First-principles data

Q: What does PBE give for rhombohedral IrTiO3 [R3c, no. 161]?
A: The density is 8.714 g/cm³, the mean distance to the nearest neighbour is 1.997 Å, the lattice constant a is 5.006 Å, the lattice constant c is 15.18 Å and the mean distance from the Ir site to its 6 nearest neighbours is 2.115 Å.

Q: What does PBEsol give for Sn2CdSeTe2 [P3m1] (on the lattice of Sn2GeSeTe2)?
A: The mean distance to the nearest neighbour is 2.989 Å and the mean distance from the Cd site to its 6 nearest neighbours is 2.942 Å.

Task: estimate the revPBE result for tetragonal HfO2 [P42/nmc, no. 137] (under biaxial strain of +1.5% in the (110) plane).
Answer: volume 11.8 Å³/atom
Experiment gives unstrained HfO2 (P21/c) a volume of 11.53 Å³/atom (diffraction).

Q: What does r2SCAN+rVV10 give for tetragonal SrO [P4/nmm, no. 129] (remark: doubtful)?
A: The hole mass (harmonic mean over directions) is 1.470 m_e.

Task: estimate the PBE0@PBE result for rock salt PbTe (uniaxial strain ∥ [001]: +2.4%, transverse dimensions constant).
Answer: theoretical band gap 1.61 eV
In experiments on unstrained PbTe (rock salt, Fm-3m), the band gap is 0.19 eV (4 K, earlier experiment).

Q: What does PET-OMat-S (machine-learned potential) give for monoclinic ZrO2 [P21/c, no. 14] ((010) plane strained biaxially by -1.5%, remaining dimensions unchanged)?
A: The energy relative to the unstrained cell is 5.990 meV/atom and the mean in-plane stress, positive in tension is -4.935 GPa.

Task: estimate the PBE result for trigonal SnAl2PbO6 [P-3m1, no. 164].
Answer: density 6.307 g/cm³, mean distance to the nearest neighbour 1.950 Å, lattice constant a 3.478 Å, lattice constant c 11.96 Å and mean distance from the Sn site to its 8 nearest neighbours 2.224 Å

Q: What does PBE0@PBE give for monoclinic Sn2CO6 [C2, no. 5]?
A: The theoretical band gap is 3.67 eV.

Task: estimate the PBE result for rock salt SnTe (remark: doubtful: the gap is so narrow that the bands may be crossed or inverted).
Answer: theoretical band gap 0.13 eV
In experiments on it, the band gap is 0.18 eV (rock salt).

Q: What does PBEsol give for orthorhombic ZrTi2HfO8 [Pmmm, no. 47]?
A: The density is 5.949 g/cm³, the mean distance to the nearest neighbour is 1.986 Å, the lattice constant a is 3.100 Å, the lattice constant b is 6.638 Å, the lattice constant c is 6.694 Å and the mean distance from the Zr site to its 6 nearest neighbours is 2.075 Å.

Q: What does r2SCAN give for Rh [Fm-3m]?
A: The density is 12.46 g/cm³, the mean distance to the nearest neighbour is 2.687 Å, the lattice constant a is 3.800 Å and the mean distance from the Rh site to its 12 nearest neighbours is 2.687 Å.
Experiment gives it a density of 12.44 g/cm³ (fcc, 293 K) and a = 3.804 Å (cF4).

Q: What does PBEsol give for tetragonal Ga4Na [I4/mmm, no. 139] (uniaxial strain ∥ [001]: +1%, transverse dimensions constant)?
A: The lowest optical phonon at the zone centre (negative if imaginary) is 58.27 cm⁻¹.